Simulation summary

crystal & case & method & result & observed \\
\hline
rocksalt cerium monosulfide & - & rVV10 & bulk modulus 73 GPa & bulk modulus 82 GPa (powder, isothermal, static compression) \\
CdCl2-type cobalt chloride & at the r2SCAN+U+rVV10 geometry & HISS & calculated energy gap 5.32 eV & optical gap 3.35 eV (single crystal, charge-transfer absorption edge) \\